Within PBEsol, a perovskite SrHfO₃ supercell of 8 formula units with 1 Hf replaced by Ga and another 1 by Ta (minimum-energy configuration among those sampled, fully optimized, P1̄ symmetry, a ≤ b ≤ c in pseudocubic notation) (remark: the same calculation in r2SCAN+rVV10 missed its lab check) is found to have a soft-mode frequency along the a axis of 193 cm^-1, a b-axis soft-mode frequency of 241 cm^-1, a frequency of the soft mode polarized along c of 181 cm^-1, a soft-mode fraction of the ionic dielectric constant along a of 0.12, a soft-mode fraction of the ionic dielectric constant along b of 0.11 and a ratio of the soft-mode dielectric strength to the ionic permittivity along c of 0.15.

hexagonal Ti₆Si₂B (P6̄2m) was studied in r²SCAN, where its a-axis lattice constant equals 6.771 angstrom and its c-axis length equals 3.305 angstrom. Measurements on Ti6Si2B (P-62m) find a = 6.801, c = 3.338 Å (diffraction).

Within r²SCAN, O vacancy with added N near the amorphous Al₂O₃/amorphous InGa₃Zn₂O₈ interface (at a depth of 0.7 Å in amorphous Al₂O₃ from interface 1) (remark: one site in one model; not checked against measurements) is found to have an Eb(N) at constant q = 0 (vs. free N atom, Eb > 0 means bound) of 6.32 eV.

The band of the symmetric C-H stretch of CH3 bonded to C (4 modes per cell) at the reacting site after the step Hf(NEtMe)4 → Hf(NEtMe)3* + NEtMe* on p(2×2) buckled-dimer reconstruction of clean Si(100) (A_cell = 1.2 nm²) was studied in r2SCAN+rVV10 (remark: the product may have lower forms), where its mean bond distance of the stretching bonds equals 1.094 angstrom and its Cartesian force constant of the bonded pair projected onto the bond axis equals 29.5 eV/Å².

The reaction Ru(C6H6)(chd) → Ru(chd)* + C6H6* (Ru(C6H6)(chd) = (benzene)(1,3-cyclohexadiene)ruthenium) at a full inhibitor layer of acetic acid (bound by AcOH → C2H3O2* + ½ H2; 5.6 per nm²) on bare TiN(100) (1.78 nm² cell, gas at 10 Pa) was studied in transition-state theory on r2SCAN+rVV10 (remark: not checked against measurements; from a constrained structure, not a true saddle; with estimated vibrations), where its log10 of the frequency factor for reaction of the adsorbed molecule in s⁻¹ at 250 °C equals 13.0 and its common logarithm of the forward reaction rate coefficient (per second, from the adsorbed state) at 250 °C equals -47.4.

one Zn atom filling a single Al vacancy 2.2 Å beneath the Al/Ir-terminated (110) facet of IrAl was studied in BEEF-vdW on rescaled rev-vdW-DF2 geometries (remark: the same calculation in rev-vdW-DF2 missed its lab check on pure metals), where its E_sub (Zn replacing Al, solid Zn and Al as references) equals 1.53 eV and its segregation energy ΔE_seg referenced to a like site 4.4 Å beneath the surface (negative values favour this site) equals 0.20 eV.

Within rev-vdW-DF2, CH₃CH(CH₃)NCH₂* → CH₃CH(CH₃)NCH* + H* on Ni(111) is found to have a d(C–H) at the transition state for the bond being cleaved of 1.56 angstrom, a ν‡ (magnitude of the imaginary frequency, fixed slab) of 850 cm^-1, a total net Bader charge of the adsorbed species in the TS geometry of -0.42 e and a zero-point energy correction to the forward activation energy of -0.12 eV.

Within PBE0-D3(BJ)//ωB97X-D3(BJ), the gas-phase ion-pair formation e⁻ + HfHF → HfH⁺ + F⁻ + e⁻ (remark: not checked against measurements) is found to have a thermodynamic energy threshold E_thr at 0 K of 10.27 eV.

Within harmonic transition-state theory on RPBE//rev-vdW-DF2, the dissociation of adsorbed SiH₃Cl into adsorbed SiH₃ and Cl on Si/Ti-terminated C54 TiSi₂(131) (a < b < c setting) (remark: it probably has a faster way to split) is found to have a log₁₀ of the forward rate constant kf (s⁻¹) at 200 °C of 10.6, a log₁₀ of the forward rate constant kf (s⁻¹) at 300 °C of 11.0, a log₁₀ of the forward rate constant kf (s⁻¹) at 400 °C of 11.3, a log10 of the reverse reaction rate per site in s⁻¹ at unit coverages and 300 °C of 0.4 and a log10 γ at 300 °C, γ = reaction probability per gas-surface collision of -0.1.

An N atom (bonded to 1 B at 1.53 Å and 2 Si at 1.70 to 1.72 Å; bonded to the added B; 2.1 Å into the amorphous Si4O5N2 from the interface) at a Si dangling bond (backed by two N and one O) with B in place of the Si (charge 0; 1.6 Å into the amorphous Si4O5N2 from the interface) in a stack of Si4O5N2 on Si(001) was studied in HSE06 (remark: one small model of the interface), where its q_IAO(N) in the ground state equals -0.97 e.

An In atom (bonded to 5 O; 3.20 Å from the defect) at interstitial H (charge -1; as H on metal; nearest metals Ga at 1.6 Å, Zn at 2.0 Å, Ga at 2.6 Å, Zn at 3.1 Å and In at 3.2 Å) in low-density a-InGaZnO₄ model with ρ = 5.53 g·cm⁻³ was studied in r²SCAN (remark: not checked against measurements; a learned potential made the glass; usually not the lowest form at this charge; without the cell's charged background, about 0.2 eV higher per unit of positive charge; with the core hole its sign may differ), where its In 1s binding energy shift in the initial-state approximation, relative to the In mean in the pristine film equals -0.21 eV and its In 1s binding energy shift without final-state effects, relative to the same atom in the absence of the defect equals 0.04 eV.

the isolated neutral I–Re diatomic system (lab energies for Re on stationary I, classical scattering off the repulsive wall of the lowest electronic state found) was studied in scalar-relativistic r2SCAN (remark: not checked against measurements), where its nuclear contribution to the stopping cross section at 247 eV equals 694 eV Å², its nuclear contribution to the stopping cross section at 740 eV equals 1350 eV Å², its nuclear contribution to the stopping cross section at 2467 eV equals 2570 eV Å² and its nuclear contribution to the stopping cross section at 7402 eV equals 4330 eV Å².

a free-standing (110) film of 10 cation layers cut from zinc blende (F-43m) GaN (indices in the a, b, c = 4.5, 4.5, 4.5 Å setting, adsorbate-free) was studied in r2SCAN+rVV10 (remark: not checked against measurements), where its mean metal–ligand bond distance ⟨d⟩ in metal layer 1 numbered from the surface and averaged over the two faces equals 1.868 angstrom, its mean metal–ligand bond distance ⟨d⟩ in metal layer 2 numbered from the surface and averaged over the two faces equals 1.949 angstrom, its mean metal–ligand bond distance ⟨d⟩ in metal layer 3 numbered from the surface and averaged over the two faces equals 1.954 angstrom, its mean metal–ligand bond distance ⟨d⟩ in metal layer 4 numbered from the surface and averaged over the two faces equals 1.948 angstrom and its mean metal–ligand bond distance ⟨d⟩ in metal layer 5 numbered from the surface and averaged over the two faces equals 1.948 angstrom.

Within transition-state theory on rev-vdW-DF2//r2SCAN+rVV10, the reaction [C6H6N]* + HfCl4 → Cl* + [C6H6N]HfCl3* at a full inhibitor layer of aniline (bound by aniline + OH* → C6H6N* + H2O; 3.6 per nm²), less one molecule per cell, on wurtzite CoO(0001) with 5.7 bridging OH per nm² (a model of cobalt's native oxide) (1.40 nm² cell, gas at 10 Pa) (remark: not checked against measurements; no saddle was found; the product can fall back, so it assumes a further step that takes 1 s; the products lie above the transition state; this method nearly closes the oxide's gap; with estimated vibrations) is found to have a log10 of the net turnover frequency in s⁻¹ at 150 °C, neglecting competing reactions of -7.2, a log10 of the net turnover frequency in s⁻¹ at 250 °C, neglecting competing reactions of -5.6 and a log10 of the net turnover frequency in s⁻¹ at 350 °C, neglecting competing reactions of -4.5.

interstitial F in amorphous Ga-Zn oxide (Ga:Zn = 2:1) (at a site where it rests at charge -1 as a fluoride ion, with F bonded to Ga at 1.87 Å, Fermi level at the conduction band minimum, against ½F2) was studied in HSE06 (remark: a learned potential made the glass; not checked against measurements; one site in one model), where its E_form, charge state -1 equals -3.60 eV.

the gas-phase reaction Cu(NEtMe) → Cu + NEtMe was studied in a collision-limit estimate on r2SCAN-D4//PBE0-D3(BJ) (remark: not checked against measurements), where its log10 k∞ (s⁻¹), upper bound, 200 °C equals -4.8, its log10 k∞ (s⁻¹), upper bound, 300 °C equals -1.2 and its log10 k∞ (s⁻¹), upper bound, 400 °C equals 1.4.

Within r2SCAN+rVV10, an O vacancy near the interface of an amorphous HfO₂ layer on a WSe₂ monolayer (2.0 Å into the amorphous HfO2 from interface 1, total charge 0, reaction: the O vacancy + H2 → 2 H on its cations) (remark: one path at one site in one model; the H2 is bound to the site; a doubtful saddle; no saddle lies above both ends; not checked against measurements) is found to have a transition-state energy relative to the isolated neutral site and gas-phase H₂ of -0.16 eV.

A native nitrogen interstitial in zinc-blende BN (charge 0, spin 1/2, about D2 symmetry, nucleus: N with 1 N at 1.27 Å and 2 B at 1.44 Å, part of the defect and with the most spin, mean of 2 alike) was studied in HSE06, where its isotropic part of the nitrogen-14 hyperfine tensor equals 12.2 MHz, its b(¹⁴N) in A∥ = a + 2b equals 23.5 MHz, its ¹⁴N quadrupole coupling constant e²qQ/h equals -4.24 MHz, its η_EFG equals 0.52, its spin density integrated over the atom's Voronoi cell equals 0.372 electrons and its net s-electron spin within the atom's projector augmented-wave sphere equals 0.009 electrons.

Within HSE06-D3(BJ)//r2SCAN+rVV10, WF6 adsorbed on amorphous SiO₂ with 4.1×10¹⁴ OH/cm² (slab cell with a surface area of 1.45 nm²) (remark: not checked against measurements; one patch of a glass that a learned potential made; the slab has a lower form) is found to have an adsorption energy for molecular (undissociated) adsorption, negative if favorable of -0.63 eV.

Within RPA@PBEsol//r2SCAN+rVV10, clean anatase TiO₂(101) with adsorbed TiCl₄ (molecular adsorbate, areal density 0.86 nm⁻²) (remark: not checked against measurements) is found to have an adsorption energy, negative when adsorption is favourable of -1.41 eV.

gaseous BBr2⁺ (singlet, cation of: boron dibromide) was studied in ωB97X-D3(BJ), where its ZPE correction equals 0.136 eV.

The reaction [C5H4N]* + Mo(PhEt)2 → [C5H4N]Mo(PhEt)* + PhEt (Mo(PhEt)2 = bis(ethylbenzene)molybdenum) at a full inhibitor layer of pyridine (bound by pyridine → C5H4N* + ½ H2; 4.6 per nm²) on clean Mo(110) (slab cell with a surface area of 1.54 nm²) was studied in r2SCAN+rVV10 (remark: not checked against measurements; a structure isn't fully relaxed), where its net reaction energy with reactants and products at infinite separation equals 1.20 eV.

Within PBEsol (partly with r2SCAN force constants) + T-matrix, a copper substitutional on aluminum in cubic AlP (q = -2) (remark: not checked against measurements; the defect's scattering is probably a little low; a weak resonance can come from the cell's size) is found to have a resonance frequency for phonon scattering of 2.6 THz.

Within HSE06, a dangling bond of Ge3≡Ge• type near the Ge(001)/GeO₂ interface (1.5 Å into the Ge from interface 2, total charge +1, reaction: Ge-H + H on an anion → bare Ge + H2) (remark: one path at one site in one model; not checked against measurements) is found to have a relative energy of the transition state (zero: isolated neutral dangling bond + gaseous H₂ + hole at the top of the Ge valence band) of 0.81 eV.

initially clean monoclinic HfO₂(1̄11) with 0.8 × 10¹⁴ O atoms per cm² replaced, each by 2 F atoms (A = 1.31 nm² per surface cell) was studied in HSE06//r2SCAN+rVV10, where its slab VBM vs. vacuum equals -7.59 eV and its lowest empty electronic level of the slab, measured from vacuum equals -1.97 eV.

single Ti atom on free-standing graphene with a six-atom vacancy (one ring removed) whose 6 edge atoms are each terminated by one F was studied in HSE06+rVV10 on r2SCAN+rVV10 geometries (remark: not checked against measurements; a trap on the path costs more to leave), where its Eb for penetration through the sheet, from the landing site equals 0.66 eV.

Y on W's site in amorphous W2N (mean over sites) was studied in RPBE on r2SCAN geometries (remark: not checked against measurements; a learned potential made the glass; only 2 sites gave a value; sites were chosen for an easy hop of the host's atom), where its hopping barrier to a neighbouring vacant W site equals 0.60 eV and its Ea(vacancy hop) − Ea(W self-hop), from barrier difference minus vacancy binding equals -2.46 eV.

the CsCl-type RuAl Σ3 (111)[11̄0] symmetric tilt boundary with Mn replacing Ru (GB solute coverage = 6.49 atoms nm⁻²) was studied in LDA + Landauer transport (remark: the same calculation in r2SCAN missed its lab check on pure metals' clean boundaries; the functionals differ widely on the added resistance; what a magnetic solute adds depends strongly on the functional; may not be converged), where its RA_↑ equals 2.00 fΩ m² and its spin-down resistance-area product equals 8.17 fΩ m².

Within r2SCAN with HSE06 band edges, interstitial Ti in ZrO2 (Pca21) (remark: a lower state may be missing) is found to have a zero-phonon line energy E_ZPL for capture of a hole by the defect with charge +3 of 2.78 eV, a reorganisation energy λ for hole capture by a centre of charge +3 of 1.23 eV, a mean phonon energy ħω for hole capture at q = +3 of 67 meV, a classical hole capture barrier (q = +3) of 0.49 eV and a 300 K emission peak width (FWHM) for capture of a VBM hole by the +3 charge state of 0.73 eV.

Within ωB97M-V//ωB97X-D3(BJ), the gas-phase ion-pair formation e⁻ + CuCp(CNMe) → Cu(CNMe)⁺ + Cp⁻ + e⁻ (CNMe: methyl isocyanide) (remark: not checked against measurements) is found to have a thermodynamic energy threshold E_thr at 0 K of 7.29 eV.

Within r2SCAN-D4/SMD//B3LYP-D4, the aqueous cleavage of the Ge-O bond of Ge(OH)3-OSiH3 (a cluster model of SiGe's oxide) by water (helped by NH3) (associative pathway, 3 additional explicit waters, etchant concentration 1 mol/L) (remark: this method missed its lab check) is found to have a ΔG‡(25 °C, largest rise from reactants or any earlier minimum) of 29.2 kJ mol⁻¹ and a log10(k_Eyring/s⁻¹) per bond at 25 °C with 1 mol/L etchant of 7.7.

A manganese interstitial in cubic diamond (C) (q = +1) was studied in r²SCAN (remark: rough, as a distortion around the defect is nearly unstable), where its Mn–C stretching force constant for the nearest C atom equals 22.0 eV/Å², its bond-stretching force constant between manganese and each of its 2nd to 4th closest carbon atoms equals 23.7 eV/Å², its radial spring constant between manganese and the 5th to 7th closest carbon atoms equals 14.4 eV/Å² and its radial spring constant between manganese and the 8th to 10th closest carbon atoms equals 13.8 eV/Å².